At the DFT-r2SCAN level, ThUO4 (space group P4/mmm) shows a largest atomic moment of 1.71 μB, a magnetisation of 0.00 T and a lead of parallel spins over the best other order of -10 meV per magnetic atom. At the r²SCAN+rVV10 level, TcIn₂₆P₂₆Se (space group F4̄3m) shows a largest atomic moment of 0.32 μB, a magnetisation of 0.01 T, a size of the spin polarisation at Fermi level of 5 % and a lead of parallel spins over the best other order of 21 meV per magnetic atom. According to DFT-r2SCAN, antiperovskite Mn3SnN (space group Pm-3m) (remark: the magnetic order is undecided) has a largest atomic moment of 3.19 μB, a magnetisation of 0.00 T, a size of the spin polarisation at Fermi level of 0.00 % and a lead of parallel spins over the best other order of -195 meV per magnetic atom. Experimentally, it has an ordered moment of 2.5 μB (powder, for Mn, 250 K, neutron diffraction) and a saturation moment per atom of 0.396 μB (perovskite, ferromagnetic, per Mn atom). At the DFT-r2SCAN level, Rb4Fe16GeTe19 (space group C2) shows a largest atomic moment of 3.26 μB, a magnetisation of 0.00 T and a lead of parallel spins over the best other order of -161 meV per magnetic atom. At the r²SCAN+rVV10 level, AcO (space group F4̄3m) shows a largest atomic moment of 0.06 μB and a magnetisation of 0.00 T. At the DFT-HSE06 level, lithium iron(III) oxide (space group Pnma) shows a largest atomic moment of 3.99 μB, a magnetisation of 0.00 T and a lead of parallel spins over the best other order of -116 meV per magnetic atom. Experimentally, LiFeO2 (tetragonal, I41/amd) has an ordered moment of 4.5 μB (for Fe, 77 K). At the DFT-r2SCAN level, Sc2MnAl3 (space group P63/mmc) shows a largest atomic moment of 3.48 μB, a magnetisation of 0.37 T, a size of the spin polarisation at Fermi level of 1 % and a lead of parallel spins over the best other order of 9 meV per magnetic atom. According to DFT-r2SCAN, Ru₂NbO₆ (space group Pmmn) (remark: the magnetic order is undecided) has a largest atomic moment of 0.69 μB, a magnetisation of 0.00 T and a size of the spin polarisation at Fermi level of 0.00 %.